Computed values

mBEEF run on ZrNbSi2Bi2 in P4mm, No. 99, -2.4% uniaxial strain along [001] finished: volume = 19.8 Å³/atom
PBEsol run on AgZnBi in C2/m, No. 12, -1.2% biaxial strain in the (010) plane finished: volume = 21.5 Å³/atom
EAM (force field) run on FePt3Ni12 in P4/mmm, No. 123, at 8 GPa finished: volume = 10.9 Å³/atom
PBEsol run on In2Ga3Al2P7 in R3m, -0.75% uniaxial strain along [1-100] finished: volume = 21.6 Å³/atom
PET-OMat-S (machine-learned potential) run on BaGd2Se3 in C2/m, No. 12 finished: volume = 28.4 Å³/atom
PBEsol run on Nb2Co2GaBi in I-42d finished: volume = 16.6 Å³/atom
r2SCAN run on Sc6Zn6SnPb2 in C2/m, No. 12 finished: volume = 19.7 Å³/atom
PET-MAD-S 1.6 (machine-learned potential) run on ordered Zr0.125Ti0.875S in P-6m2, No. 187 finished: volume = 15.3 Å³/atom
PBEsol run on NpCo2 in Fd-3m, +1.5% biaxial strain in the (001) plane finished: volume = 12.9 Å³/atom [experiment: unstrained NpCo2 (Fd-3m): volume = 14.56 Å³/atom (diffraction)]
PET-OMat-S (machine-learned potential) run on CdIn4P4S in R3m, No. 160, -1% biaxial strain in the (0001) plane finished: volume = 26.1 Å³/atom
r2SCAN run on wurtzite HgTe finished: volume = 35.6 Å³/atom [experiment: HgTe (F-43m): volume = 33.85 Å³/atom (diffraction)]
PBEsol run on Zr3Sn3Ta2N2 in Fmmm, No. 69 finished: volume = 18.0 Å³/atom